Cr2TaMoC4 in Pmm2, Pmm2 order with 67% unlike pairs; r²SCAN; volume 9.7 Å³ per atom
Cu₂InFrS₂ in C2/m; GGA-PBEsol; volume 29.1 Å³ per atom
rock-salt YC; optB88-vdW; volume 16.4 Å³ per atom
MnMgH₆ in P312; GGA-PBEsol (remark: not the ground state); volume 8.0 Å³ per atom
ZnCdSe₂ in P4/mmm; r²SCAN; volume 21.0 Å³ per atom
15R-ZnS; GGA-PBEsol; volume 19.2 Å³ per atom [observed: volume = 19.85 Å³/atom (15-layer polytype, diffraction)]
SnV₆Si in Pm-3; r²SCAN; volume 13.9 Å³ per atom
RhLa₂CaO₆ in R-3; GGA-PBEsol; volume 13.4 Å³ per atom
MgCs₂ClI₃ in Immm; GGA-PBEsol; volume 40.1 Å³ per atom
Zn₂HgBe₂Se₅ in R3m; GGA-PBEsol; volume 21.4 Å³ per atom
ZnCdMgSe₂S in P1, P1 configuration, 50% heteroatomic pairs; HSE; volume 24.8 Å³ per atom
Rb₂Si₃Te₅ in C2/m; PET-MAD-S 1.6 (machine-learned potential); volume 34.7 Å³ per atom